Experimentally, As (R-3m) has a volume of 21.53 Å³/atom (diffraction). According to PBE, As in Cmmm has a V/N of 21.7 Å^3/atom.
At the r2SCAN level, RbZnSb2 in I4/mmm shows a V/N of 32.5 Å^3/atom.
At the r2SCANh level, ordered Na2.5Li1.5TiS4 in C2/c shows a V/N of 20.6 Å^3/atom.
According to r2SCAN+D4, LiBi3O4I2 in Amm2 has a V/N of 20.7 Å^3/atom.
According to rev-vdW-DF2, MgTiN2 in R-3m has a V/N of 9.8 Å^3/atom.
At the r2SCAN level, CdSi2As2 in I41/amd shows a V/N of 23.3 Å^3/atom.
At the r2SCAN level, CsMnSbAs in I4/mmm shows a V/N of 32.3 Å^3/atom.
At the r2SCAN level, Ca3Ni5Ga in Imma shows a V/N of 15.7 Å^3/atom.
According to r2SCAN, ScIr3 in P4/mmm has a V/N of 15.1 Å^3/atom.
At the r2SCAN+U level, K4ScCr2F12 in Fdd2 shows a V/N of 15.0 Å^3/atom.
Experiment gives W2CoB2 (Immm) a volume of 10.26 Å³/atom (diffraction). According to PBE, W2CoB2 in Immm has a V/N of 10.3 Å^3/atom.
At the PBE level, Ti9N in C2/m shows a V/N of 16.1 Å^3/atom.